compound	space group	case	theory	remark	result	experimental value
GaAlO₃	Pm-3m	-	WC	-	DOS within ~0.2 eV of EF 0.449 states/eV per atom	-
BaSrNiSbO₆	F-43m	-	MACE-MPA-0 (machine-learned potential)	-	bulk modulus K 113 GPa	-
HfNbSe₄	-	two-dimensional structure, uniaxial ΔL/L0 = -0.5% along the in-plane direction orthogonal to a shortest lattice vector	WC	-	energy difference ΔE with respect to the unstrained lattice 0.230 meV per atom; uniaxial stress as force per unit width (positive for tension) -0.368 N/m	-
AlB₂Sb₃	P3m1	-	rVV10	-	DOS within ~0.4 eV of EF 0.357 states/eV per atom	-
SiGe₁₁	P3m1	-1.5% uniaxial deformation along [11-20]	Tersoff (force field)	-	average volume per atom 22 Å3/atom	-
Ni₃In₂Sb₂	C2/m	(001) plane strained biaxially by +3%, remaining dimensions unchanged	r²SCAN	-	⟨dNN⟩ 2.602 Å; shortest Ni–neighbor distance in the first coordination shell 2.548 Å; maximum first-shell Ni–neighbour separation r_max 3.024 Å	-
SiSn	R3m	+3.6% shear strain between [1-100] and [11-20]	PET-OMat-S (machine-learned potential)	-	energy difference ΔE with respect to the unstrained lattice 3.519 meV per atom; τ 1.142 GPa	-
LaLuAl2O6	Fm-3m	-	GGA-PBEsol	-	formation enthalpy -3.3 eV per atom	-
ordered Cd₀.₅Zn₀.₅S	P3m1	-	PET-OMAD-S (machine-learned potential)	-	second-order elastic constant C44 19.83 GPa	-
Ni₄FePt₃	I4/mmm	-	GGA-PBE	-	magnetic moment per atom 0.8 μB/atom	-
Pb3Zr2Se7	I4/mmm	on the lattice of Pb3Zr2S7	GGA-PBE	-	DOS within ~0.4 eV of EF 0.263 states/eV per atom	-
Al2PAs	R3m	-	r2SCAN+D4	-	mh* (harmonic average over directions) 0.310 mₑ	-
Pt2Mo-type VNi₂	Immm	+1.5% equibiaxial strain in (010)	PET-OMAD-S (machine-learned potential)	-	average volume per atom 11 Å3/atom	unstrained VNi2 (Immm): volume = 11.57 Å³/atom (diffraction)
CoNi₃Si₄	R3	using the PtNi₃Si₄ cell parameters	r²SCAN	-	DOS within ~0.2 eV of EF 0.379 states/eV per atom	-
Ag₂PbO₂	C2/c	-	vdW-DF2	-	average volume per atom 21 Å3/atom	volume = 17.34 Å³/atom (diffraction)
ordered Sn₀.₅Ge₀.₅	P6₃mc	-0.8% uniaxial deformation along [11-20]	DFT-LDA	-	energy difference ΔE with respect to the unstrained lattice 0.559 meV per atom; uniaxial stress (+ tensile, − compressive) -0.818 GPa	-
Au3Ag4In5	Cm	-2.25% biaxial strain in the (010) plane	r²SCAN	doubtful	energy difference ΔE with respect to the unstrained lattice 9.620 meV per atom	-
ordered NbAs₀.₂₅P₀.₇₅	C2	+1% equibiaxial strain in (010)	GGA-PBEsol	-	lattice parameter a 4.785 Å; b-axis length 11.26 Å; cell length c 4.785 Å; density 6.953 g/cm^3; ⟨dNN⟩ 2.534 Å; shortest Nb–neighbor distance in the first coordination shell 2.514 Å	-
ordered Al₀.₇₅In₀.₂₅P	P-43m	+1% equibiaxial strain in (001)	B3LYP	-	calculated energy gap 3.0 eV	-
Mg₂SiO₄	Pbam	-	PBE+D3	-	calculated direct band gap 4.711 eV	Mg2SiO4 (forsterite, Pnma): optical gap = 7.5 eV (single crystal, onset of absorption, possibly excitonic, band gap may be higher, optical transmission)
ordered Mg₀.₅Zn₀.₅O	P3m1	+0.8% uniaxial deformation along [0001]	HSE06@PBE	-	calculated energy gap 3.3 eV	Mg0.5Zn0.5O (alloy): band gap = 4.5 eV (film)
Ni₃TeO₆	R3	-1% equibiaxial strain in (0001)	GGA-PBEsol	doubtful: the gap is so narrow that the bands may be inverted	electron effective mass 0.46 mₑ	-
ordered Cd₀.₅Hg₀.₅Te	Pmc2₁	+1.2% uniaxial deformation along [100]	GGA-PBEsol	-	average volume per atom 35 Å3/atom	-
MgIr₂Ge	Fm-3m	-	GGA-PBEsol	without LO-TO splitting	highest Γ-point phonon frequency 348 cm⁻¹	-